First-principles data

Formula, Symmetry, experiment, Theory, Result
Mo3CoPtN, P213, -, DFT-r2SCAN, site moments (Co) 1.72 μB; site moments (Pt) 0.07 μB
La3AgSiSe7, P63, -, DFT-HSE06, computed least direct gap 2.54 eV; computed band gap with spin-orbit coupling 2.23 eV; computed least direct gap with spin-orbit coupling 2.46 eV
monoclinic Ir1 Te2, "C2, #5", "volume 23.77 Å³/atom (100 K, diffraction)", r²SCAN+rVV10, volume 24 Å³/atom
Cu5Sn, C2/m, -, DFT-r2SCAN, field gradient Vzz (Sn) -3.10 ×10²¹ V/m²; field gradient's asymmetry (Sn) 0.69